Computed values

At the r2SCAN meta-GGA level, YPb3 (Pm-3m) shows a density of states within about 0.2 eV of the Fermi energy of 0.513 states/eV per atom. At the LDA (VWN) level, beta-strontium disilicide (I41/amd) (+1.5% biaxial strain parallel to (001)) shows a density of states within about 0.2 eV of the Fermi energy of 0.293 states/eV per atom. At the WC level, Mn3Ga (Pm-3n) (remark: not the ground state; doubtful) shows a density of states within about 0.2 eV of the Fermi energy of 1.420 states/eV per atom, a spin polarization near the Fermi level of 32.30 % and a maximum spin magnetic moment on a single atom of 0.377 μB. As measured, Mn3Ga (I4/mmm) has an ordered moment of 2 μB (powder, for Mn, neutron diffraction). According to optB88-vdW, HfNb2N3 (P-3m1) (pressure: 5 GPa) has a density of states within about 0.2 eV of the Fermi energy of 0.427 states/eV per atom. According to rVV10, a sheet of PdTaNbSe6 has a density of states within about 0.2 eV of the Fermi energy of 0.188 states/eV per atom. At the DFT (PBE) level, AgInO (P4/mmm) (pressure: 2.5 GPa) (remark: doubtful) shows a density of states within about 0.2 eV of the Fermi energy of 0.159 states/eV per atom. At the DFT-LDA level, rock-salt silver(I) fluoride (Fm-3m) (remark: doubtful) shows a density of states within about 0.2 eV of the Fermi energy of 0.259 states/eV per atom. According to optB88-vdW, Fe2Pt3 (R-3m) (-1% biaxial strain parallel to (0001)) has a density of states within about 0.2 eV of the Fermi energy of 1.146 states/eV per atom, a spin polarization near the Fermi level of -31.96 % and a maximum spin magnetic moment on a single atom of 2.784 μB.